Calculated properties

ordered Sn0.125Si0.875C (P3m1, #156), (0001) in-plane biaxial strain of +1.6%
functional: DFT-PBE
volume: 11.5 Å³ per atom

silver chromium disulfide (R3m, #160), uniaxially strained by -1.5% along [1-100]
functional: SevenNet-0 (machine-learned potential)
volume: 18.4 Å³ per atom
experiment: unstrained AgCrS2 (R3m): volume = 17.93 Å³/atom (4 K, diffraction)